Formula, Space group, Theory, Remark, Result, measured
Ga2GeO5, Cmcm, DFT-HSE06, -, calculated smallest valence-to-conduction band separation at the same k-point 4.76 eV; calculated band gap with SOC 4.55 eV, -
zincblende CdS, F-43m, DFT-HSE06, -, calculated smallest valence-to-conduction band separation at the same k-point 2.14 eV; calculated band gap with SOC 2.12 eV, "band gap 2.5 eV (cubic, 298 K), band gap 2.42 eV (sphalerite, 298 K)"
HgZn2Te2Se, Cmc2_1, DFT-HSE06, -, calculated smallest valence-to-conduction band separation at the same k-point 1.42 eV; calculated band gap with SOC 1.19 eV, -
ZnBe2Te3, Cc, DFT-HSE06, -, calculated smallest valence-to-conduction band separation at the same k-point 3.11 eV; calculated band gap with SOC 2.45 eV, -
HoClF2, Pnma, DFT-HSE06, 4f levels left out, calculated smallest valence-to-conduction band separation at the same k-point 6.97 eV, -
SrSn3Se4, Pm, DFT-HSE06, -, calculated smallest valence-to-conduction band separation at the same k-point 0.96 eV, -
ZnAl2Se2S2, C2, DFT-HSE06, -, calculated smallest valence-to-conduction band separation at the same k-point 3.62 eV; calculated band gap with SOC 3.54 eV, -
Ba2CaTeO6, Fm-3m, DFT-HSE06, -, calculated smallest valence-to-conduction band separation at the same k-point 5.28 eV, -
AcH3, Fm-3m, DFT-HSE06, -, calculated smallest valence-to-conduction band separation at the same k-point 1.49 eV, -
Ba2HfS4, I4/mmm, DFT-HSE06, -, calculated smallest valence-to-conduction band separation at the same k-point 1.78 eV, -
wurtsalt ZnZrN2, -, DFT-HSE06, -, calculated smallest valence-to-conduction band separation at the same k-point 3.96 eV; density ρ 6.26 g/cm³; decomposition energy (negative if stable) -38 meV/atom, -
Cs2ZrO3, Cmcm, DFT-HSE06, -, calculated smallest valence-to-conduction band separation at the same k-point 5.42 eV; calculated band gap with SOC 5.41 eV, -
MgZnTeS, P3m1, DFT-HSE06, -, calculated smallest valence-to-conduction band separation at the same k-point 2.46 eV; calculated band gap with SOC 2.16 eV, -
AgMg2AlSe4, I-42m, DFT-HSE06, -, calculated smallest valence-to-conduction band separation at the same k-point 2.95 eV; calculated band gap with SOC 2.88 eV, -
AgAs2, P2_1/c, DFT-HSE06, -, calculated smallest valence-to-conduction band separation at the same k-point 1.20 eV; calculated band gap with SOC 0.95 eV, -
CdGa4As4S, R3m, HSE06+D3, -, calculated smallest valence-to-conduction band separation at the same k-point 1.47 eV; calculated band gap with SOC 1.36 eV; density ρ 5.34 g/cm³; decomposition energy (negative if stable) 10 meV/atom, -
MnSnF4, P-1, r2SCAN+U, -, calculated smallest valence-to-conduction band separation at the same k-point 3.43 eV; calculated band gap with SOC 3.39 eV, -
In2SeS2, I4_1md, DFT-HSE06, -, calculated smallest valence-to-conduction band separation at the same k-point 2.70 eV; calculated band gap with SOC 2.64 eV, -
thortveitite-type Sc2Ge2O7, C2/m, DFT-HSE06, -, calculated smallest valence-to-conduction band separation at the same k-point 6.31 eV; calculated band gap with SOC 6.28 eV, -
ZnBe3Te4, P-43m, DFT-HSE06, -, calculated smallest valence-to-conduction band separation at the same k-point 2.70 eV; calculated band gap with SOC 2.39 eV, -
AgGePS, Pca21, DFT-HSE06, -, calculated smallest valence-to-conduction band separation at the same k-point 1.67 eV; calculated band gap with SOC 1.66 eV, -
Lu3SbO7, Cmcm, DFT-HSE06, -, calculated smallest valence-to-conduction band separation at the same k-point 5.01 eV; calculated band gap with SOC 4.71 eV; density ρ 9.05 g/cm³; decomposition energy (negative if stable) -28 meV/atom, -
2H delafossite AgAlO2, -, DFT-HSE06, -, calculated smallest valence-to-conduction band separation at the same k-point 4.09 eV; calculated band gap with SOC 2.84 eV, AgAlO2 (Pna21): band gap 2.83 eV
Y3GaO6, Cmc2_1, DFT-HSE06, -, calculated smallest valence-to-conduction band separation at the same k-point 5.57 eV; calculated band gap with SOC 5.45 eV, "band gap 5.49 eV (powder, UV-visible absorption)"
Cu2GeSeS2, Imm2, DFT-HSE06, -, calculated smallest valence-to-conduction band separation at the same k-point 0.69 eV; calculated band gap with SOC 0.69 eV, -
LaSbO4, C2/c, DFT-HSE06, -, calculated smallest valence-to-conduction band separation at the same k-point 4.27 eV; density ρ 6.48 g/cm³; decomposition energy (negative if stable) 57 meV/atom, -
Rb2NaBiSe4, I-42m, DFT-HSE06, -, calculated smallest valence-to-conduction band separation at the same k-point 1.42 eV, -
CsNbN2, Fd-3m, DFT-HSE06, -, calculated smallest valence-to-conduction band separation at the same k-point 2.58 eV; calculated band gap with SOC 2.56 eV, -
Li2ZnGeTeS3, P1, DFT-HSE06, -, calculated smallest valence-to-conduction band separation at the same k-point 3.11 eV, -
SrGeSe2, Pmc21, DFT-HSE06, -, calculated smallest valence-to-conduction band separation at the same k-point 1.23 eV; calculated band gap with SOC 1.11 eV, -
CuHg2AlS4, I-42m, DFT-HSE06, -, calculated smallest valence-to-conduction band separation at the same k-point 1.45 eV; calculated band gap with SOC 1.43 eV, -
TlZnAsO4, P21, DFT-HSE06, -, calculated smallest valence-to-conduction band separation at the same k-point 4.72 eV; calculated band gap with SOC 4.48 eV, -